Lattice constant a: theory against experiment

### YPdIn (P-62m)
| source | value | notes |
|---|---|---|
| DFT (r2SCAN) | 7.697 Å | calculated |
| lab | 7.649 Å | Fe2P type |

### SmTl3 (Pm-3m)
| source | value | notes |
|---|---|---|
| DFT-PBEsol | 4.753 Å | calculated |
| lab | 4.713 Å | diffraction |

### BaPtSb (P-6m2)
| source | value | notes |
|---|---|---|
| DFT (r2SCAN) | 4.568 Å | calculated |
| DFT-PBEsol | 4.537 Å | calculated |
| DFT-PBE | 4.599 Å | calculated |
| lab | 4.535 Å | - |

### Ba2PBr (R-3m)
| source | value | notes |
|---|---|---|
| DFT-PBEsol | 4.638 Å | calculated |
| hybrid DFT (HSE06) | 4.687 Å | calculated |
| lab | 4.67 Å | anti-α-NaFeO2 type |

### cubic Laves phase NbCo2
| source | value | notes |
|---|---|---|
| DFT (LDA) | 6.589 Å | calculated |
| r2SCAN+D3 | 6.745 Å | calculated |
| DFT-PBEsol | 6.647 Å | calculated |
| r2SCAN+D4 | 6.763 Å | calculated |
| AM05 | 6.638 Å | calculated |
| vdW-DF2 | 6.873 Å | calculated |
| DFT (r2SCAN) | 6.672 Å | calculated |
| DFT-PBE | 6.727 Å | calculated |
| lab | 6.755 Å | MgCu2 type |
| lab | 6.74 Å | Cu2Mg type (C15) |
| lab | 6.75 Å | MgCu2 type (C15) |

### La2NBi (P4/nmm)
| source | value | notes |
|---|---|---|
| DFT (r2SCAN) | 4.828 Å | calculated |
| DFT-PBEsol | 4.771 Å | calculated |
| lab | 4.806 Å | - |

### Heusler Ru2MnGa
| source | value | notes |
|---|---|---|
| DFT (LDA) | 5.863 Å | calculated |
| DFT-PBE | 5.987 Å | calculated |
| hybrid DFT (HSE06) | 5.983 Å | calculated |
| r2SCAN+D4 | 5.944 Å | calculated |
| BLYP | 6.08 Å | calculated |
| r2SCAN+rVV10 | 5.94 Å | calculated |
| DFT (r2SCAN) | 5.96 Å | calculated |
| DFT-PBEsol | 5.912 Å | calculated |
| lab | 5.992 Å | L21, 298 K |

### Ni21In2P6 (Fm-3m)
| source | value | notes |
|---|---|---|
| DFT-PBE | 11.09 Å | calculated |
| lab | 11.112 Å | C6Cr23 type |